Computed values

When CdSnS2 (R3m) (+1.5% uniaxial strain along [1-100]) is calculated with r²SCAN+rVV10, the volume is 27.2 Å^3/atom.
When PbFCl-type BaFBr (ε_[110] = +2.4%, uniaxial) is calculated with DFT (LDA), the ⟨ε_∞⟩ is 3.380 and the static refractive index n(0) averaged over directions is 1.838. In experiments on unstrained BaFBr (P4/nmm), the refractive index is 1.724 (powder, at 589 nm, along c, grain immersion in white light).
When Hf3TiO8 (Amm2) is calculated with PET-OMat-S (machine-learned potential), the volume is 11.0 Å^3/atom.
We ran DFT-PBEsol on ordered Hf0.25Ti0.75O2 (C2/m, monoclinic) (+3% biaxial (100) strain at constant perpendicular cell length) and found that its calculated direct gap E_g,dir is 1.840 eV.
When Y2ScInN4 (yttrium scandium indium nitride) (I-4m2, tetragonal) (+1.5% biaxial strain parallel to (001)) is calculated with PW91, the electron effective mass m* is 0.34 mₑ.
We ran DFT-PBE on B2 ScAg (Pm-3m) and found that its volume is 20.3 Å^3/atom. When it is measured, the volume is 19.86 Å³/atom (diffraction).
When rutile TiO2 (-3% biaxial strain parallel to (100)) is calculated with DFT-r2SCAN, the elastic strain energy is 19.89 meV/atom and the ⟨σ_∥⟩ (tension positive) is -10.26 GPa.
We ran SevenNet-l3i5 (machine-learned potential) on AuBiSe4 (gold bismuth selenide) (P2/m, monoclinic) and found that its lowest Γ-point phonon frequency excluding acoustic modes (imaginary reported as negative) is 21.74 cm-1.
We ran SevenNet-l3i5 (machine-learned potential) on BaFe2P2O8 (P-1) (+2.4% uniaxial strain along [010]) (remark: doubtful) and found that its elastic strain energy is 2.333 meV/atom and its uniaxial stress (tension positive) is 2.490 GPa.
When Ru3MnO8 (C2/m) is calculated with DFT-PBE, the density of states within about 0.4 eV of the Fermi energy is 0.611 states/eV per atom, the DOS spin polarization near E_F is 6.06 % and the highest spin moment of any atom is 2.281 μ_B.
We ran DFT-PBEsol on FeAl intermetallic (Pm-3m, cubic) (+2% biaxial strain parallel to (001)) and found that its density of states within about 0.2 eV of the Fermi energy is 1.158 states/eV per atom, its mean Fermi speed is 2.881 10⁵ m/s, its DOS spin polarization near E_F is -77.73 % and its highest spin moment of any atom is 0.794 μ_B. When unstrained FeAl (Pm-3m) is measured, the ordered moment is 0 μB (for Fe).
When CdBe4S3Se2 (R3m) is calculated with DFT-PBEsol, the electron effective mass m* is 0.42 mₑ.
When O2 Si1 (Fd-3m, cubic) (+1% biaxial strain parallel to (111)) is calculated with PET-OMAD-S+D3(BJ) (machine-learned potential) (remark: without LO-TO splitting), the ω_max(Γ) is 1171 cm-1. Measurements on unstrained O2 Si1 (P42/mnm) find a highest zone-centre phonon of 966.2 cm⁻¹ (Raman).
When ZnTe (zinc telluride) (P6_3/mmc, hexagonal) is calculated with DFT-PBE, the formation enthalpy is -0.15 eV atom⁻¹. In experiments on ZnTe (F-43m), the formation enthalpy is -0.61 eV/atom (298 K, thermochemical tables).
When In2GaAlO6 (Cm) (+6.75% shear strain between [100] and [010]) is calculated with DFT-PBEsol, the average distance from each atom to its closest neighbor is 1.935 Å, the shortest bond length from O to its first coordination sphere is 1.856 Å and the maximum first-shell bond length around oxygen is 2.378 Å.
When Eu2CrMnSb4 (europium chromium manganese antimonide) (Imm2, orthorhombic) is calculated with DFT-PBE, the crystal density is 7.230 g/cm³, the average distance from each atom to its closest neighbor is 2.965 Å, the unit-cell edge length a is 4.334 Å, the lattice constant b is 4.359 Å, the cell parameter along the c axis is 21.84 Å and the mean radius of the first coordination shell around the antimony site is 3.059 Å.
When Bi2RuFeO6 (Pmm2) (-0.5% biaxial strain in the (100) plane) is calculated with rev-vdW-DF2 (remark: doubtful), the magnetization M is 0.33 Bohr magnetons per atom.
We ran PET-OMAD-S+D3(BJ) (machine-learned potential) on Li2NbBiO6 (lithium niobium bismuth oxide) (R-3, rhombohedral) and found that its volume is 11.0 Å^3/atom.
We ran MACE-MPA-0 (machine-learned potential) on ordered MgS0.5Se0.5 (R-3m, rhombohedral) and found that its volume is 19.2 Å^3/atom.
We ran vdW-DF-cx on Cl1 Mn2 P1 (P4mm, tetragonal) (constrained to the Mn2AsCl lattice) (remark: doubtful: it relaxed to a cell whose proportions differ from the given one's by over 8%) and found that its highest spin moment of any atom is 3.740 μ_B.
We ran DFT-r2SCAN on GaSb (gallium antimonide) (P4/mmm, tetragonal) and found that its density of states within about 0.2 eV of the Fermi energy is 0.431 states/eV per atom and its mean Fermi speed is 11.54 10⁵ m/s.
When Al6P4AsSb (Cm) is calculated with SevenNet-0 (machine-learned potential) (remark: without LO-TO splitting), the ω_max(Γ) is 415 cm-1.
When LaPb2NbO6 (P4/mmm) is calculated with DFT-r2SCAN (remark: doubtful), the crystal density is 7.600 g/cm³.
We ran DFT-PBEsol on Sc2In2AlN5 (scandium indium aluminum nitride) (R3m, rhombohedral) and found that its formation enthalpy is -0.99 eV atom⁻¹.